Computed values

When dolomite-type MgB2SnO6 is calculated with DFT-PBE, the volume is 9.9 A^3/atom. In experiments on it, the volume is 9.55 Å³/atom (diffraction).
We ran RPBE on intermetallic Fe4Co (Fmmm) and found that its calculated band gap is 0.00 eV.
When intermetallic Fe2Co3Ni3 (P-4m2) ((001)-plane biaxial strain: -1%) is calculated with DFT (LDA), the lattice parameter a is 3.428 Å, the unit-cell parameter c is 6.888 Å, the crystal density is 9.534 g/cc, the average nearest-neighbor distance is 2.423 Å, the d_min(Co–first shell) is 2.422 Å and the longest Co bond length in the first coordination shell is 2.437 Å.
When zinc-blende CdTe (-1.2% [110] uniaxial strain) is calculated with revPBE, the hole effective mass (harmonic mean over directions) is 0.171 m_0. Measurements on unstrained CdTe (F-43m) find a hole mass of 0.72 mₑ (of the heavy hole).